DFT results

At the r2SCAN+rVV10 level, fcc iridium [Fm-3m] shows a bulk elastic modulus of 388 GPa. As measured, it has a bulk modulus of 355 GPa. According to r²SCAN, Heusler Co2MnGa [Fm-3m] has a single-crystal elastic constant C12 of 151.5 GPa, a single-crystal elastic constant C44 of 157.6 GPa, a maximum local spin moment of 2.949 Bohr magnetons, a Poisson's ratio from the Hill-averaged bulk and shear moduli of 0.270, a longitudinal wave speed c<sub>L</sub> in a polycrystal of 6.045 km/s and a transverse wave speed c<sub>T</sub> in a polycrystalline solid of 3.395 km/s. Experiment gives Co2MnGa (Fm-3m) an ordered moment of 3 μB (L21, for Mn).